Formula & Symmetry & Case & Theory & Remark & Result & lab value \\
\hline
SiTe$_2$ & Ibam, No. 72 & under biaxial strain of -0.75% in the (001) plane & r2SCAN+D3(BJ) & - & lowest ω$_{opt}$(Γ) (< 0 if imaginary) 46.57 1/cm & - \\
V$_2$NbSi$_6$ & C222, No. 21 & - & rev-vdW-DF2 & - & near-Fermi-level density of states (DOS, window half-width ≈ 0.2 eV) 0.494 states/eV per atom & - \\
Pd$_2$VHfSi$_4$ & P4/mmm, No. 123 & - & N12 & - & lowest ω$_{opt}$(Γ) (< 0 if imaginary) 76.70 1/cm & - \\
Ag$_3$MgB & P6$_3$/mmc, No. 194 & - & GGA-PBEsol & - & formation enthalpy 0.21 eV/atom & - \\
InHgPS & R3m, No. 160 & - & B3LYP & - & calculated lowest direct bandgap 0.982 eV & - \\
Cu2CoCrO4 & C2/m & -2.4% biaxial strain in the (001) plane & PBEsol+DMFT & - & long-time d-shell moment in the paramagnet (maximum over sites) 2.828 μB; largest instantaneous d-shell magnetic moment 2.995 μB & - \\
InSc$_2$YN$_4$ & Pmmm, No. 47 & under biaxial strain of +0.75% in the (010) plane & r²SCAN & - & calculated band gap 1.08 eV & - \\
AgRbC$_2$ & P4/mmm, No. 123 & - & GGA-PBEsol & - & ε$_s$ 6.1 & - \\
VInSe$_2$ & P-6m2, No. 187 & - & HSE06 & - & lowest ω$_{opt}$(Γ) (< 0 if imaginary) 23.64 1/cm & - \\
Ta$_2$SrCa$_3$O$_9$ & P6$_3$/m, No. 176 & - & r²SCAN & - & electron effective mass m* 1.95 mₑ & - \\
FeMnYGe$_2$ & I-4m2, No. 119 & - & HSE06 & - & net magnetic moment μ 1.35 μB per atom & - \\
NbZrN$_2$ & Pmmn, No. 59 & - & PET-MAD-S 1.6 (machine-learned potential) & without LO-TO splitting & highest-frequency Γ mode without LO–TO splitting 520 1/cm & - \\
Sr$_2$Ba$_2$AsSbBr$_2$ & P2/m, No. 10 & - & PET-MAD-S 1.6 (machine-learned potential) & - & bulk modulus B$_0$ 25 GPa & - \\
VBaSbO$_6$ & P312, No. 149 & - & PET-OMAD-S (machine-learned potential) & - & shear modulus (VRH average) 36.38 GPa; aggregate Young's modulus Y (VRH) 96.23 GPa; elastic modulus C$_{11}$ 196.4 GPa; elastic modulus C$_{12}$ 104.3 GPa; elastic modulus C$_{13}$ 50.01 GPa; elastic modulus C$_{33}$ 94.80 GPa & - \\
B2 MnNi & - & - & r2SCAN-L & - & volume 12.4 Å3/atom & volume 13.23 Å³/atom (diffraction) \\
zinc-blende ZnS & F-43m, No. 216 & under uniaxial strain of -2% in the [001] direction & Stillinger-Weber (force field) & - & volume 19.7 Å3/atom & unstrained ZnS (F-43m): volume 20.51 Å³/atom (diffraction) \\
AlAg$_2$AsS$_4$ & P1, No. 1 & under biaxial strain of +0.8% in the (001) plane & HSE06 & - & calculated band gap 1.91 eV & - \\
Zn$_2$Ga$_2$YLa & P-3m1, No. 164 & - & rev-vdW-DF2 & doubtful: it includes the strain energy of another functional's geometry & formation enthalpy -0.60 eV/atom & - \\
PbSr$_2$O$_4$ & I4/mmm, No. 139 & - & RS-DDH & - & calculated band gap 3.09 eV & PbSr2O4 (orthorhombic Pbam): band gap 1.75 eV (powder, 300 K, UV-Vis diffuse reflectance) \\
VLaNaO$_4$ & P4/nmm, No. 129 & -2.25% [001] uniaxial strain, lateral dimensions fixed & HSE06 & not the ground state & calculated band gap 2.42 eV & - \\
AlGaCaSe$_2$S$_2$ & P2$_1$, No. 4 & - & r²SCAN & - & formation enthalpy -1.33 eV/atom & - \\
Au2SnSb & R-3m & - & HSE06 & without LO-TO splitting & highest-frequency Γ mode without LO–TO splitting 116 1/cm & - \\
galena (PbS) & - & under uniaxial strain of -1.5% in the [110] direction & r2SCAN+rVV10 & - & volume 26.1 Å3/atom & unstrained PbS (Fm-3m): volume 25.91 Å³/atom (150 K, diffraction) \\
SnAuAg & I4mm, No. 107 & - & AM05 & - & volume 19.2 Å3/atom & - \\